Simulation summary

Si4CSn3 (space group Pm, #6)
functional: MACE-MPA-0 (machine-learned potential)
remark: without LO-TO splitting
highest zone-center phonon frequency: 558 cm⁻¹

Ti (titanium) (space group P6/mmm, #191), (10-10) in-plane biaxial strain of +3%, no out-of-plane cell relaxation
functional: PET-OMAD-S (machine-learned potential)
remark: without LO-TO splitting
highest zone-center phonon frequency: 192 cm⁻¹

Sc2AlN3 (space group P-3m1), at 3 GPa
functional: GGA-PBE
remark: without LO-TO splitting
highest zone-center phonon frequency: 695 cm⁻¹

fluorite-type CoSi2 (space group Fm-3m), +3% uniaxial strain along [110], other dimensions held
functional: LDA
remark: without LO-TO splitting
highest zone-center phonon frequency: 338 cm⁻¹

lutetium aluminum oxide (LuAl3O6) (space group R3, #146)
functional: MACE-MPA-0 (machine-learned potential)
remark: without LO-TO splitting
highest zone-center phonon frequency: 713 cm⁻¹

MoWS3Se (space group Cm, #8), [001], [010] shear strain component = +6.75%
functional: PBE+D3(BJ)
remark: without LO-TO splitting
highest zone-center phonon frequency: 439 cm⁻¹

zinc-blende boron arsenide
functional: GGA-PBE
remark: without LO-TO splitting
highest zone-center phonon frequency: 680 cm⁻¹
experiment: highest zone-centre phonon = 698 cm⁻¹ (zinc blende, single crystal, 294 K, Raman spectroscopy)

RuCu9Al2 intermetallic (space group P-3m1, #164)
functional: SevenNet-0 (machine-learned potential)
remark: without LO-TO splitting
highest zone-center phonon frequency: 269 cm⁻¹

rock-salt scandium nitride (space group Fm-3m, #225)
functional: LAK
remark: without LO-TO splitting
highest zone-center phonon frequency: 315 cm⁻¹
experiment: ScN (Fm-3m): highest zone-centre phonon = 340.7 cm⁻¹ (film, spectroscopic ellipsometry)

barium strontium oxide (BaSrO2) (space group R-3m, #166), [0001], [11-20] shear strain component = +2.25%
functional: LDA
remark: without LO-TO splitting
highest zone-center phonon frequency: 415 cm⁻¹

MgS (space group P63mc), -1% biaxial strain in the (0001) plane
functional: GGA-PBEsol
remark: without LO-TO splitting
highest zone-center phonon frequency: 421 cm⁻¹
experiment: unstrained MgS (Fm-3m): highest zone-centre phonon = 240 cm⁻¹ (infrared spectroscopy)

GeSiO4 (space group Cmmm), +3.38% shear strain between [001] and [100]
functional: GGA-PBE
remark: without LO-TO splitting
highest zone-center phonon frequency: 854 cm⁻¹

gold indium telluride (AuInTe2) (space group R-3m, #166)
functional: GGA-PBEsol
remark: without LO-TO splitting
highest zone-center phonon frequency: 120 cm⁻¹

indium aluminum sulfide (InAlS3) (space group P6_3/mmc, #194)
functional: SevenNet-l3i5 (machine-learned potential)
remark: without LO-TO splitting
highest zone-center phonon frequency: 423 cm⁻¹

Se (selenium) (space group P3_121, #152), (0001) in-plane biaxial strain of +1.5%, no out-of-plane cell relaxation
functional: PBE+D3(BJ)
remark: without LO-TO splitting
highest zone-center phonon frequency: 204 cm⁻¹
experiment: unstrained Se (trigonal, P3121): highest zone-centre phonon = 237 cm⁻¹ (A1 Raman)

gallium aluminum phosphide (Ga3AlP4) (space group P3m1, #156), lattice fixed to that of Ga3AlAs4
functional: GGA-PBEsol
remark: without LO-TO splitting
highest zone-center phonon frequency: 385 cm⁻¹

ScInYGaN4 (space group P2/m)
functional: GGA-PBEsol
remark: without LO-TO splitting
highest zone-center phonon frequency: 622 cm⁻¹

Ni3S2 (nickel subsulfide) (space group R32, #155)
functional: r²SCAN
remark: without LO-TO splitting
highest zone-center phonon frequency: 357 cm⁻¹
experiment: highest zone-centre phonon = 351 cm⁻¹ (Raman)

yttrium scandium indium nitride (YScInN3) (space group P3m1, #156)
functional: PET-OMAD-S (machine-learned potential)
remark: without LO-TO splitting
highest zone-center phonon frequency: 600 cm⁻¹

NaZnSb (sodium zinc antimonide) (space group P4/nmm, #129)
functional: PET-OMAD-S (machine-learned potential)
remark: without LO-TO splitting
highest zone-center phonon frequency: 186 cm⁻¹

Pb3S2Te (space group P-3m1, #164)
functional: LDA
remark: without LO-TO splitting
highest zone-center phonon frequency: 224 cm⁻¹

Ca2Sr2As2O (space group Imm2, #44), lattice fixed to that of Sr2Ca2Sb2O
functional: r²SCAN
remark: without LO-TO splitting
highest zone-center phonon frequency: 344 cm⁻¹

ZrPdAuIn intermetallic (space group P4mm, #99)
functional: PET-OMat-S (machine-learned potential)
remark: without LO-TO splitting
highest zone-center phonon frequency: 176 cm⁻¹

tetragonal BaTiO3 (space group P4mm), +1% biaxial strain in the (110) plane
functional: rigid-ion Morse (force field)
remark: without LO-TO splitting
highest zone-center phonon frequency: 641 cm⁻¹
experiment: unstrained BaTiO3 (P4mm): highest zone-centre phonon = 515 cm⁻¹ (single crystal, Raman)

Mg4HfN4 (space group P-43m)
functional: PET-OMAD-S (machine-learned potential)
remark: without LO-TO splitting
highest zone-center phonon frequency: 675 cm⁻¹

Hf3Si3P8 (space group Imm2)
functional: PET-MAD-S 1.6 (machine-learned potential)
remark: without LO-TO splitting
highest zone-center phonon frequency: 505 cm⁻¹

zinc-blende HgSe (space group F-43m), at 2 GPa
functional: GGA-PBE
remark: without LO-TO splitting
highest zone-center phonon frequency: 124 cm⁻¹
experiment: HgSe (F-43m) at ambient pressure: highest zone-centre phonon = 132 cm⁻¹ (far-infrared reflectivity)

TiN (titanium nitride)
functional: optB88-vdW
remark: without LO-TO splitting
highest zone-center phonon frequency: 505 cm⁻¹

zinc-blende BP (space group F-43m), -1.5% uniaxial strain along [111]
functional: GFN1-xTB (tight binding)
remark: without LO-TO splitting
highest zone-center phonon frequency: 804 cm⁻¹
experiment: unstrained BP (zinc blende, F-43m): highest zone-centre phonon = 794 cm⁻¹ (300 K, Raman scattering)

rubidium gold selenide (RbAu3Se2) (space group P-3m1, #164)
functional: GGA-PBE
remark: without LO-TO splitting
highest zone-center phonon frequency: 234 cm⁻¹

magnesium zinc oxide (MgZnO2) (space group P3m1, #156), (0001) in-plane biaxial strain of -4.5%, no out-of-plane cell relaxation
functional: GGA-PBEsol
remark: without LO-TO splitting
highest zone-center phonon frequency: 623 cm⁻¹

Co3Pt2Ni3 intermetallic (space group Pm, #6)
functional: SevenNet-0 (machine-learned potential)
remark: without LO-TO splitting
highest zone-center phonon frequency: 280 cm⁻¹